Within PBE, SnGe2Si3N8 [#5] (under biaxial strain of -0.8% in the (001) plane) is found to have a volume per atom of 11.2 A^3/atom.
Within PBEsol, Pd4GeSi3 [#6] is found to have a volume per atom of 14.9 A^3/atom.
Within PET-OMat-S (machine-learned potential), Ge3Si3N8 [#174] (under biaxial strain of -1% in the (0001) plane) is found to have a volume per atom of 11.4 A^3/atom.
Within SevenNet-l3i5+D3(BJ) (machine-learned potential), Cd2Zn3S5 [#160] is found to have a volume per atom of 21.7 A^3/atom.
Within MACE-MPA-0 (machine-learned potential), B4N3As [Pmm2] is found to have a volume per atom of 7.7 A^3/atom.
PbGe4 [#119] (under biaxial strain of +1.2% in the (001) plane) was studied in PBEsol, where its volume per atom equals 26.5 A^3/atom.
HfMoP2 [Imm2] (-0.8% uniaxial strain along [001]) was studied in SevenNet-0 (machine-learned potential) (remark: doubtful: it relaxed to a cell whose proportions differ from the given one's by over 8%), where its volume per atom equals 16.1 A^3/atom.
Within rigid-ion Morse (force field), reidite (ZrSiO4) [#88] (under biaxial strain of +2% in the (100) plane) is found to have a volume per atom of 10.2 A^3/atom. As measured, unstrained ZrSiO4 (I41/a) has a volume of 10.09 Å³/atom (diffraction).
La2ZnSiO6 [#123] was studied in MACE-MPA-0+D3(BJ) (machine-learned potential), where its volume per atom equals 11.3 A^3/atom.
Within PET-OMat-S+D3(BJ) (machine-learned potential), K2PtC2 [#164] (under biaxial strain of +2% in the (0001) plane) is found to have a volume per atom of 24.4 A^3/atom.
Ag2NiSn [Pm] was studied in LDA, where its volume per atom equals 15.9 A^3/atom.
Within PBE+U, Cs4CuMnF8 [#140] is found to have a volume per atom of 20.7 A^3/atom.